First-principles data

DFT-r2SCAN predicts that CaLaNiH<sub>5</sub> (space group No. 107) has a volume of 11.0 Å^3/atom.

DFT-r2SCAN gives LiMgAgZn (space group No. 216) a volume of 16.2 Å^3/atom.

DFT-r2SCAN predicts that LiFe<sub>2</sub>Ir<sub>2</sub>P<sub>12</sub> (space group No. 12) has a volume of 14.5 Å^3/atom.

DFT-r2SCAN predicts that CaLa2O4 (space group Fd-3m) has a volume of 18.6 Å^3/atom.

DFT (LDA) predicts that ThHgBiN (space group No. 129) has a volume of 22.3 Å^3/atom.

DFT-r2SCAN gives AgAlO2 (space group Pna21) a volume of 12.7 Å^3/atom. When AgAlO2 (Pna21) is measured, the volume is 12.73 Å³/atom (diffraction).

DFT-PBEsol gives CsLaGeS<sub>4</sub> (space group No. 4) a volume of 28.4 Å^3/atom.

r2SCAN+rVV10 gives KBaBiTe (space group No. 11) a volume of 38.5 Å^3/atom.

vdW-DF-cx predicts that Tb<sub>4</sub>CdO<sub>4</sub>Cl<sub>6</sub> (space group No. 164) has a volume of 20.7 Å^3/atom.

DFT-HSE06 gives ZnGeAs<sub>2</sub> (space group No. 115) a volume of 22.7 Å^3/atom. As measured, ZnGeAs2 (I-42d) has a volume of 22.40 Å³/atom (diffraction).

r2SCAN+U gives HgCo<sub>2</sub>O<sub>4</sub> (space group No. 11) a volume of 11.4 Å^3/atom.

DFT-r2SCAN gives KPd<sub>2</sub>O<sub>3</sub> (space group No. 166) a volume of 16.6 Å^3/atom. Experiment gives KPd2O3 (R-3m) a volume of 16.66 Å³/atom (293 K, diffraction).

r2SCAN+rVV10 predicts that sulvanite-type Cu<sub>3</sub>NbTe<sub>4</sub> has a volume of 25.7 Å^3/atom.

DFT-r2SCAN predicts that LaWN3 (space group R3c) has a volume of 13.0 Å^3/atom.

DFT-r2SCAN predicts that Zr<sub>5</sub>ZnSn<sub>3</sub> (space group No. 193) has a volume of 21.3 Å^3/atom.

r2SCAN+rVV10 gives Ba3PbCl8 (space group Pm-3m) a volume of 31.2 Å^3/atom.

DFT-r2SCAN gives LaZn<sub>2</sub>P<sub>2</sub> (space group No. 164) a volume of 20.1 Å^3/atom.

r2SCAN+D3 predicts that tetradymite-type Bi<sub>2</sub>TeSe<sub>2</sub> has a volume of 30.9 Å^3/atom. In the lab, it shows a volume of 29.43 Å³/atom (diffraction).

DFT-r2SCAN predicts that MgPt<sub>4</sub>In<sub>4</sub> (space group No. 166) has a volume of 18.6 Å^3/atom.

DFT-r2SCAN predicts that Cs2Mo2O7 (space group C2/c) has a volume of 22.0 Å^3/atom. Measurements on Cs2Mo2O7 (P21/c) find a volume of 19.39 Å³/atom (293 K, diffraction).

r2SCAN+rVV10 predicts that BiThI (space group No. 129) has a volume of 33.0 Å^3/atom.

DFT-r2SCAN predicts that CsLi<sub>5</sub>Sb<sub>2</sub> (space group No. 166) has a volume of 24.4 Å^3/atom.

r2SCAN+rVV10 predicts that LaPS4 (space group Pnnm) has a volume of 24.3 Å^3/atom.

DFT-r2SCAN predicts that CdSiSe<sub>2</sub>S (space group No. 12) has a volume of 26.5 Å^3/atom.